Computed values

## Li2PbCl6 (P-31c)
r2SCAN+rVV10 results
reaction energy for Cl₂ evolution: 0.04 eV per molecule
mass loss as Cl₂ in the first decomposition step: 16.3 %

## Na₃Ni₂OsO₆ (C2/m)
r²SCAN results
theoretical minimum direct band gap: 1.26 eV

## LiGaSi (F-43m)
r²SCAN results
total magnetic moment per atom: 0.0 μB/atom

## Ba₄Cu₂S₃ (P3̄m1)
GGA-PBEsol results
ΔH_f: -1.4 eV atom⁻¹

## gadolinium disulfide (P2₁/c)
GGA-PBE results
atomic volume: 21 Å³/atom

## La₂Ni₂Br (P6̄m2)
GGA-PBE results
ΔH_f: -0.8 eV atom⁻¹

## NaBa₂TcH₆ (Fm3̄m)
HSE06 results
theoretical band gap E_g: 2.1 eV

## CePrAl₂O₆ (R32)
GGA-PBE results
remark: 4f moments left out
max. atomic moment: 0.93 μ_B
saturation magnetization: 0.11 T

## Mn₅FeIr₄ (I4₁md)
r²SCAN results
total magnetic moment per atom: 0.0 μB/atom

## Eu(PF₆)Br (R3m)
r2SCAN+rVV10 results
ρ: 4.28 g/cm³
E_compound − E_competing phases: 39 meV/atom
cohesive energy E_c: 4.41 eV atom⁻¹

## Ba₃HfSn₂O₉ (P3̄m1)
DD-r2SCANH with spin-orbit coupling results
energy by which the lowest direct gap exceeds the band gap with the DD-r2SCANH functional: 0.22 eV

## RbAgUSe₃ (Cmcm)
GGA-PBE results
ΔH_f: -1.0 eV atom⁻¹

## TlCuZn2Te4 (I-42m)
r2SCAN+rVV10 results
total magnetic moment per atom: 0.0 μB/atom

## barium hexathiohypodiphosphate (R3̄m)
HSE06 results
theoretical minimum direct band gap: 3.11 eV
experiment: Ba2P2S6 (P21/c): band gap 4.3 eV (powder, 295 K, UV-vis diffuse reflectance)

## NaNi₃ScO₅ (P2/m)
r²SCAN results
max. atomic moment: 1.61 μ_B
saturation magnetization: 0.00 T
energy of the lowest non-ferromagnetic order relative to the ferromagnetic state: -98 meV per magnetic atom

## LiMnRuBr₆ (P312)
r2SCAN+U+rVV10 results
energy of the lowest non-ferromagnetic order relative to the ferromagnetic state: -1 meV per magnetic atom

## Ru₂FeSi (Fm3̄m)
r2SCAN+rVV10 results
ρ: 9.45 g/cm³
E_compound − E_competing phases: -125 meV/atom
cohesive energy E_c: 6.24 eV atom⁻¹
DOS(E_F): 0.51 per eV per atom

## LaNi₅P₃ (Cmcm)
r²SCAN results
theoretical band gap E_g: 0.0 eV

## EuSb₂O₄Cl (P4/mmm)
the free ion's multiplets results
effective magnetic moment of the free f ion at room temperature: 3.1 μ_B

## cesium magnesium phosphate (P3̄)
r²SCAN results
atomic volume: 17 Å³/atom
experiment: CsMgPO4 (P21/c): volume 16.86 Å³/atom (200 K, diffraction)

## Ge3As2 (C2/m)
r²SCAN results
ΔH_f: 0.0 eV atom⁻¹

## Sc₂Ir (Fd3̄m)
r²SCAN results
ρ: 8.11 g/cm³
E_compound − E_competing phases: 49 meV/atom
cohesive energy E_c: 5.86 eV atom⁻¹
DOS(E_F): 1.08 per eV per atom

## MoBe (Cmcm)
r²SCAN results
incompressibility: 223 GPa

## K₂Hg₃Se₄ (Pnma), no spin
r2SCAN+rVV10 results
ρ: 6.35 g/cm³
cohesive energy E_c: 2.35 eV atom⁻¹
experiment: K2Hg3Se4 (orthorhombic, Pbcn): density 6.42 g/cm³ (153 K, X-ray density)